At the PET-OMAD-S (machine-learned potential) level, CuAu-ordered InCuS₂ shows a G_VRH of 23.34 GPa, a polycrystalline Young's modulus (Hill) of 63.28 GPa, a highest Γ-point phonon frequency of the simulation cell of 311.3 cm^-1, a VRH Poisson's ratio of 0.355, a longitudinal sound speed in the polycrystalline material of 4.633 km/s and an isotropic aggregate VS of 2.195 km/s. At the PET-OMAD-S (machine-learned potential) level, C40 CrSi₂ shows a G_VRH of 142.2 GPa, a polycrystalline Young's modulus (Hill) of 345.4 GPa, a second-order elastic constant C11 of 402.5 GPa, a second-order elastic constant C12 of 70.01 GPa, a second-order elastic constant C13 of 121.5 GPa and a second-order elastic constant C33 of 383.9 GPa. Experimentally, CrSi2 (P6222) has a shear modulus of 153.3 GPa (single crystal), a Young's modulus of 347 GPa, a C11 of 372.2 GPa (single crystal), a C12 of 45.3 GPa (single crystal), a C13 of 82.6 GPa (single crystal) and a C33 of 385.2 GPa (single crystal). At the PET-OMAD-S (machine-learned potential) level, Au1 Cs1 S1 (No. 63) shows a G_VRH of 5.74 GPa, a polycrystalline Young's modulus (Hill) of 15.18 GPa, a VRH Poisson's ratio of 0.323, a longitudinal sound speed in the polycrystalline material of 1.883 km/s, an isotropic aggregate VS of 0.964 km/s and a Debye temperature ΘD from the average sound velocity of 100.8 K. According to PET-MAD-S 1.6 (machine-learned potential), C3 Nb2 Ta1 (No. 71) has a G_VRH of 123.8 GPa, a polycrystalline Young's modulus (Hill) of 314.9 GPa, a VRH Poisson's ratio of 0.272, a longitudinal sound speed in the polycrystalline material of 6.321 km/s, an isotropic aggregate VS of 3.538 km/s and a Debye temperature ΘD from the average sound velocity of 522.9 K. According to MACE-MPA-0 (machine-learned potential), Ba2Fe2Rh2BiAs3 (C2) (remark: doubtful: it relaxed to a cell whose proportions differ from the given one's by over 8%) has a G_VRH of 22.25 GPa, a polycrystalline Young's modulus (Hill) of 59.15 GPa, a VRH Poisson's ratio of 0.329, a longitudinal sound speed in the polycrystalline material of 3.397 km/s, an isotropic aggregate VS of 1.715 km/s and a Debye temperature ΘD from the average sound velocity of 202.7 K. At the PET-OMat-S (machine-learned potential) level, Cr2 Ga1 (No. 139) shows a G_VRH of 86.38 GPa, a polycrystalline Young's modulus (Hill) of 212.6 GPa, a second-order elastic constant C11 of 230.5 GPa, a second-order elastic constant C12 of 88.49 GPa, a second-order elastic constant C13 of 87.33 GPa and a second-order elastic constant C33 of 198.1 GPa. At the DFT-PBEsol level, Cl1 Hg1 I1 O2 Pb1 Sr1 (No. 8) shows a G_VRH of 14.36 GPa, a polycrystalline Young's modulus (Hill) of 37.02 GPa, a VRH Poisson's ratio of 0.289, a longitudinal sound speed in the polycrystalline material of 2.656 km/s and an isotropic aggregate VS of 1.447 km/s. At the SevenNet-0 (machine-learned potential) level, IrIn2 (Fm-3m) shows a G_VRH of 15.74 GPa, a polycrystalline Young's modulus (Hill) of 44.64 GPa, a second-order elastic constant C11 of 107.9 GPa, a second-order elastic constant C12 of 81.37 GPa, a second-order elastic constant C44 of 17.64 GPa and a VRH Poisson's ratio of 0.417. According to PET-MAD-S 1.6 (machine-learned potential), Bi3 Ga3 In1 P1 (No. 38) has a G_VRH of 19.20 GPa, a polycrystalline Young's modulus (Hill) of 50.12 GPa, a VRH Poisson's ratio of 0.305, a longitudinal sound speed in the polycrystalline material of 3.205 km/s, an isotropic aggregate VS of 1.697 km/s and a Debye temperature ΘD from the average sound velocity of 180.6 K. According to SevenNet-0 (machine-learned potential), Fe2 Ni1 Te3 (No. 167) has a G_VRH of 22.19 GPa, a polycrystalline Young's modulus (Hill) of 61.41 GPa, a highest Γ-point phonon frequency of the simulation cell of 173.5 cm^-1, a VRH Poisson's ratio of 0.384, a longitudinal sound speed in the polycrystalline material of 3.736 km/s and an isotropic aggregate VS of 1.623 km/s. According to DFT-PBEsol, K2 Na2 O4 Pb1 (No. 12) has a G_VRH of 25.79 GPa, a polycrystalline Young's modulus (Hill) of 65.08 GPa, a VRH Poisson's ratio of 0.262, a longitudinal sound speed in the polycrystalline material of 4.298 km/s and an isotropic aggregate VS of 2.442 km/s. At the MACE-MPA-0+D3(BJ) (machine-learned potential) level, SnGe2S6 (C2/c) shows a G_VRH of 14.73 GPa, a polycrystalline Young's modulus (Hill) of 36.47 GPa, a VRH Poisson's ratio of 0.238, a longitudinal sound speed in the polycrystalline material of 3.492 km/s, an isotropic aggregate VS of 2.048 km/s and a Debye temperature ΘD from the average sound velocity of 234.4 K. At the SevenNet-0 (machine-learned potential) level, Co4 Rh1 Ta3 (No. 65) shows a G_VRH of 29.89 GPa, a polycrystalline Young's modulus (Hill) of 85.50 GPa, a highest Γ-point phonon frequency of the simulation cell of 187.0 cm^-1, a VRH Poisson's ratio of 0.430, a longitudinal sound speed in the polycrystalline material of 4.267 km/s and an isotropic aggregate VS of 1.490 km/s. At the PET-MAD-S 1.6 (machine-learned potential) level, Cd1 Mg4 Te5 (No. 160) shows a G_VRH of 12.10 GPa, a polycrystalline Young's modulus (Hill) of 32.62 GPa, a second-order elastic constant C11 of 55.66 GPa, a second-order elastic constant C12 of 27.73 GPa, a second-order elastic constant C13 of 24.02 GPa and a second-order elastic constant C33 of 59.84 GPa. At the DFT (LDA) level, Ga1 In1 S1 Te1 (No. 164) shows a G_VRH of 16.29 GPa, a polycrystalline Young's modulus (Hill) of 41.52 GPa, a second-order elastic constant C11 of 67.51 GPa, a second-order elastic constant C12 of 25.40 GPa, a second-order elastic constant C13 of 15.98 GPa and a second-order elastic constant C33 of 39.48 GPa. According to DFT-PBEsol, Ag1 Pt2 S3 (No. 164) has a G_VRH of 25.15 GPa, a polycrystalline Young's modulus (Hill) of 67.95 GPa, a second-order elastic constant C11 of 143.3 GPa, a second-order elastic constant C12 of 62.96 GPa, a second-order elastic constant C13 of 54.21 GPa and a second-order elastic constant C33 of 84.19 GPa.